Calculated properties

We ran HSE on Ca$_{2}$SbH in P4/nmm, #129 and found that its theoretical direct gap E$_{g}$^dir is 1.86 eV.
We ran diffusion Monte Carlo on cohesion (with LDA's fixed nodes, against r2SCAN) on Rb2Sr3I8 in C2/m and found that its DMC correction to the cohesive energy is 0.05 eV atom⁻¹.
We ran r2SCAN with the coupling to phonons on Ti$_{2}$AsTe$_{2}$ in R-3m, #166 and found that its r2SCAN Sommerfeld coefficient is 6.63 mJ/(mol K²).
When ErRuGa$_{3}$ in Pm-3m, #221 is calculated with r²SCAN, the volume per atom is 17.0 A^3/atom.
We ran r2SCAN+rVV10 on AgZn$_{2}$InTe$_{4}$ in I-42m, #121 and found that its volume per atom is 30.7 A^3/atom.
We ran spin-polarised G₀W₀@HSE06 on CaMo$_{2}$O$_{4}$ in Fd-3m, #227 and found that its E(lowest unoccupied d) − E$_{CBM}$ (G₀W₀/HSE06) is 0.20 eV.
We ran HSE on Mg$_{3}$ZnS$_{4}$ in P-43m, #215 and found that its theoretical direct gap E$_{g}$^dir is 4.10 eV.
We ran r²SCAN on Y$_{2}$OsGa$_{3}$ in Cm, #8 and found that its formation enthalpy is -0.58 eV atom⁻¹.
We ran r²SCAN on Ta2VO6 in P42/mnm and found that its formation enthalpy is -2.97 eV atom⁻¹.
When the Zr$_{4}$Co$_{4}$Si$_{7}$ (101) surface in I4/mmm, #139 (spin polarization neglected) is calculated with r²SCAN, the E$_{surf}$ is 2.21 J/m².
We ran r²SCAN on PdAl2 in Fm-3m and found that its density is 5.19 g/cm³, its energy relative to the most stable decomposition products is 38 meV per atom, its energy of cohesion is 4.40 eV atom⁻¹ and its density of states at the Fermi energy is 0.37 per eV per atom.
When SrB$_{4}$S$_{7}$ in Pmn2$_{1}$, #31 is calculated with HSE, the theoretical electronic band gap is 3.87 eV.
When Cd$_{2}$Si$_{2}$Sb$_{3}$P in C2, #5 is calculated with HSE, the formation enthalpy is -0.04 eV atom⁻¹.
When HfMnNi4 in F-43m is calculated with r²SCAN, the volume per atom is 12.6 A^3/atom.
We ran r2SCAN+rVV10 on Zr4AsTe5 in C2/m and found that its density is 6.52 g/cm³, its energy relative to the most stable decomposition products is 63 meV per atom, its energy of cohesion is 5.02 eV atom⁻¹ and its density of states at the Fermi energy is 0.54 per eV per atom.
When CuCl (F-43m) is measured, the band gap is 3.43 eV (zincblende, direct, Gamma6-Gamma7). When zinc-blende CuCl is calculated with HSE, the theoretical electronic band gap is 2.41 eV.
We ran HSE06, on optB86b-vdW's cells on AlGeTe in R-3m, #166 and found that its HSE06 band gap change under 1% in-plane tensile strain is -286 meV.
When the MgTe$_{6}$O$_{13}$ (12-32) surface in R-3, #148 is calculated with r²SCAN, the E$_{surf}$ is 0.42 J/m².
We ran r2SCAN+rVV10 on the (211) surface of Ca3SbN in Pm-3m and found that its E$_{surf}$ is 1.21 J/m².
When Cu3Al in Pmmn is calculated with r²SCAN, the volume per atom is 12.0 A^3/atom.
In the lab, ZnS0.2Se0.8 (P63mc) shows a band gap of 2.84 eV (nanostructure, UV-vis absorption edge). We ran HSE on Zn$_{5}$Se$_{4}$S in R3m, #160 and found that its theoretical direct gap E$_{g}$^dir is 2.46 eV.
Measurements on Fe3Co2 (Im-3m) find a saturation magnetisation of 2.45 T (film, electrodeposited with 3 g/L reducer additive, unannealed, under 0.8% boron, VSM). When Fe$_{3}$Co$_{2}$ in R-3m, #166 is calculated with r²SCAN, the maximum local moment m$_{max}$ is 3.00 μ_B, the net magnetization is 2.47 T, the absolute value of the spin polarization at E$_{F}$ is 38 % and the magnetic energy difference ΔE = E$_{other}$ − E$_{FM}$ (lowest-energy other order) is 231 meV per magnetic atom.
We ran r²SCAN on BaNb$_{4}$O$_{6}$ in P4/mmm, #123 and found that its shear modulus G is 121 GPa and its modulus of elasticity is 303 GPa.
We ran r²SCAN on the WFe$_{2}$ (103) surface in I4/mmm, #139 and found that its E$_{surf}$ is 3.03 J/m².
We ran r2SCAN+U on Ba$_{2}$V$_{2}$O$_{7}$ in P-1, #2 and found that its volume per atom is 16.4 A^3/atom.
We ran r²SCAN on Bi2ZnO5 in Pbca and found that its magnetic moment is 0.00 μ_B/atom.
Experimentally, LiTaO3 (R3c) has a band gap of 4.7 eV. When ferroelectric LiTaO3 in R3c is calculated with HSE, the theoretical electronic band gap is 5.42 eV.
When Sc$_{3}$S$_{4}$ in Cmmm, #65 is calculated with r²SCAN, the magnetic moment is 0.00 μ_B/atom.
In the lab, MgTe2 (Pa-3) shows a volume of 28.89 Å³/atom (diffraction). We ran r2SCAN+rVV10 on pyrite-type MgTe$_{2}$ and found that its volume per atom is 29.1 A^3/atom.
We ran r²SCAN on Ta$_{8}$CN$_{7}$ in Fm-3m, #225 and found that its B$_{0}$ is 344 GPa.
When MoRu$_{7}$ in P-6m2, #187 is calculated with r²SCAN, the magnetic moment is 0.00 μ_B/atom.
When LaMoO$_{3}$ in Pnma, #62 is calculated with r2SCAN+U, the shear modulus G is 69 GPa and the modulus of elasticity is 183 GPa.